rock-salt hafnium mononitride [Fm-3m] (+1% uniaxial strain along [001]) was studied in PBEsol, where its phonon-limited resistivity at 300 K equals 11.6 μΩ cm. Experiment gives unstrained HfN (cubic, Fm-3m) a resistivity of 33 μΩ cm (298 K). HfGeO4 (hafnium germanate) [Cmmm] was studied in LDA, where its hole mass (harmonic mean over directions) equals 1.651 m_e. Within MACE-MPA-0 (machine-learned potential), PtCu2 [P-3m1] is found to have a volume of 13.5 Å³ per atom. ZrWC [P3m1] was studied in PBEsol (remark: doubtful), where its phonon-limited resistivity at 300 K equals 143.7 μΩ cm. Within PET-OMAD-S (machine-learned potential), Heusler MgNi2In [Fm-3m] is found to have a bulk modulus of 114 GPa. VFeBi [F-43m] was studied in LDA, where its hole mass (harmonic mean over directions) equals 1.093 m_e. Within PBEsol, B3N2P [I-4m2] is found to have a bulk modulus of 275 GPa. wurtzite zinc telluride [P63mc] (at 4.5 GPa) was studied in PBEsol, where its bulk modulus equals 70 GPa. When ZnTe (F-43m) at ambient pressure is measured, the bulk modulus is 51 GPa. Within r²SCAN, TiNiSi [F-43m] is found to have an electron effective mass of 0.91 electron masses. TaWMoP3 [P3m1] was studied in r²SCAN, where its lowest optical phonon at the zone centre (negative if imaginary) equals 126.0 cm⁻¹. NiAs-type IrSn [P63/mmc] was studied in PBE, where its density of states within about 0.2 eV of the Fermi level equals 0.405 states/eV per atom and its mean Fermi velocity equals 7.739 10⁵ m/s. ordered Mg0.5Hg0.5S [P-4m2] was studied in MS2, where its electron effective mass equals 0.18 electron masses. Within rev-vdW-DF2, SiC [P-6m2] is found to have a bulk modulus of 94 GPa. Measurements on SiC (zinc blende (3C, beta), F-43m) find a bulk modulus of 225 GPa (quoted earlier experiment). Within r²SCAN, NiAgIr2 [P4/mmm] (remark: without LO-TO splitting) is found to have a highest zone-center phonon of 234 cm⁻¹. NbMo [P4/mmm] (3 + 3 superlattice) was studied in PBEsol, where its bulk modulus equals 229 GPa. Within PBEsol, B2 RuGa [Pm-3m] (at 1.5 GPa) is found to have a lattice constant a of 2.983 Å, a density of 10.69 g/cm³, a mean distance to the nearest neighbour of 2.583 Å, a shortest distance from Ru to its first shell of neighbours of 2.583 Å, a longest distance from Ru to its first shell of neighbours of 2.583 Å and a change in volume of -0.654 %. When RuGa (CsCl type, Pm-3m) at ambient pressure is measured, a = 3.01 Å. Within PBEsol, diamond (carbon) (at 8 GPa) is found to have a lattice constant a of 3.536 Å, a density of 3.608 g/cm³, a mean distance to the nearest neighbour of 1.531 Å, a shortest distance from C to its first shell of neighbours of 1.531 Å, a longest distance from C to its first shell of neighbours of 1.531 Å and a change in volume of -1.704 %. As measured, C (diamond, Fd-3m) at ambient pressure has a = 3.57 Å (natural diamond) and a density of 3.51 g/cm³ (298 K, type I). Within PBEsol, cubic Laves phase HfW2 (-0.5% uniaxial strain along [111]) is found to have a resistivity times mean free path, ρλ (along c) of 14.44 10⁻¹⁶ Ω m², an energy relative to the unstrained cell of 0.395 meV/atom and a uniaxial stress, positive in tension of -1.395 GPa. Within r²SCAN, Ti2Ag [I4/mmm] is found to have a calculated band gap of 0.00 eV. Within revPBE, Sc3In [Pm-3m] is found to have a volume of 23.8 Å³ per atom. Experimentally, Sc3In (P63/mmc) has a volume of 23.13 Å³/atom (diffraction). chalcopyrite lithium gallium ditelluride was studied in HSE06@PBE, where its calculated smallest direct gap equals 2.529 eV. Experiment gives it a band gap of 2.41 eV (chalcopyrite, single crystal, 298 K). K2NaRhF6 [Fm-3m] was studied in LDA (VWN), where its electron effective mass equals 1.78 electron masses. Within GW (G0W0 from PBE), B3 aluminium phosphide (+1.5% shear strain between [001] and [110]) is found to have a calculated smallest direct gap of 4.084 eV. In the lab, unstrained AlP (zincblende, F-43m) shows a smallest direct gap of 3.62 eV (300 K, excitonic gap, photoluminescence). Ag2SiO3 (silver metasilicate) [Cmcm] was studied in PBEsol, where its formation energy equals -1.42 eV per atom. AlMoC2 [P-6m2] (on the lattice of AlNbC2) was studied in PBE, where its density of states within about 0.2 eV of the Fermi level equals 0.272 states/eV per atom and its mean Fermi velocity equals 6.853 10⁵ m/s. Au3Pb [Pm-3m] was studied in PET-OMAD-S (machine-learned potential), where its volume equals 19.6 Å³ per atom. Within PBEsol, ordered Sc0.5Ga0.5N [Cm] is found to have a volume of 12.4 Å³ per atom. tetragonal barium dioxide (+1.2% biaxial strain in the (001) plane) was studied in r²SCAN, where its energy relative to the unstrained cell equals 2.299 meV/atom and its mean in-plane stress, positive in tension equals 2.114 GPa. zinc-blende gallium(III) arsenide [F-43m] (at 3 GPa) was studied in GFN1-xTB (tight binding), where its volume equals 22.9 Å³ per atom. Experiment gives GaAs (F-43m) at ambient pressure a volume of 22.59 Å³/atom (diffraction). Within PET-OMAD-S (machine-learned potential), B2 rhodium aluminide [Pm-3m] (-0.5% uniaxial strain along [111]) is found to have a volume of 13.1 Å³ per atom. AlBNAs [R3m] (at 4 GPa) was studied in PBEsol (remark: without LO-TO splitting), where its highest zone-center phonon equals 891 cm⁻¹. Within LDA, alpha-beryllium sulphate (-1.2% biaxial strain in the (001) plane) is found to have a hole mass (harmonic mean over directions) of 3.579 m_e, an energy relative to the unstrained cell of 0.837 meV/atom and a mean in-plane stress, positive in tension of -0.536 GPa.